DFT results

formula, symmetry, case, theory, result, measured
CdGeO8Sn2Zn2, "C2/m, #12", -, DFT (PBEsol), mean separation ⟨d⟩ between cadmium and its 6 closest neighbors 2.282 Å; mean separation ⟨d⟩ between germanium and its 6 closest neighbors 2.245 Å, -
As2Mo, "C2/m, #12", -, MACE-MPA-0 (machine-learned potential), formation enthalpy -0.3 eV per atom, -
GeMgO4Sn2, "Pm, #6", -, PBE0, calculated VBM–CBM gap 2.5 eV, -
MoS4W, "P-6m2, #187", -, hybrid DFT (HSE06), calculated widest gap in the density of states around EF 1.362 eV; calculated energy gap between occupied and unoccupied states 1.362 eV, "MoS4W (alloy, P63/mmc): band gap = 1.4 eV (photoluminescence at ambient conditions)"
F8Ge3Sn, "C2, #5", -, DFT (PBEsol), hole conductivity effective mass (directional harmonic mean) 1.918 m0; alloy formation enthalpy from the P41212 parent compounds SnF2 and GeF2 -4.546 meV/atom, -
GaNi3 (111) surface, "Pm-3m, #221", film 4.1 angstroms in thickness, WC, mean density of states in a window of roughly ±0.2 eV centred on EF 1.242 states/eV per atom; spin polarization P close to the Fermi level -58.99 %; highest spin moment of any atom 0.406 Bohr magnetons, -
Al2SeTe, "R3m, #160", "2D slab, 1 layer thick", PBE+SOC, calculated VBM–CBM gap 1.3 eV, -
Hf3N4Zr (010) surface, "C2/m, #12", film 6.4 angstroms in thickness, DFT (r2SCAN), work function φ 3.3 eV, -